DFT results

As measured, CsTm(SeO3)Cl2 (P21/c) has a volume of 24.56 Å³/atom (diffraction).
Task: estimate the r2SCAN result for CsTm(SeO3)Cl2 (P21/c).
Answer: volume 24.7 Å³/atom

Q: What does r2SCAN give for Mn$_{3}$NiPd$_{12}$ (#123)?
A: The mean Bader basin volume (Mn) is 10.8 Å³, the mean Bader basin volume (Ni) is 11.2 Å³ and the mean Bader basin volume (Pd) is 15.9 Å³.